Calculated properties

As measured, MgTe (P63mc) has a band gap of 3.49 eV (β, wurtzite, direct).
Task: estimate the rSCAN result for wurtzite magnesium telluride (#186).
Answer: computed band gap 3.0 eV

Q: What does HSE06@PBE give for rhombohedral ZrAl<sub>2</sub>BaO<sub>6</sub> (#155) (at 4.5 GPa)?
A: The computed band gap is 5.1 eV.

Q: What does PBEsol give for hexagonal WTaN<sub>2</sub> (#187) (-1.5% biaxial strain in the (10-10) plane)?
A: The computed band gap is 0.0 eV.

As measured, unstrained TaTe2 (C2/m) has a band gap of 0 eV (metallic, no gap).
Q: What does PBE give for monoclinic tantalum ditelluride (#12) (-4.5% uniaxial strain along [100], other dimensions held)?
A: The computed band gap is 0.0 eV.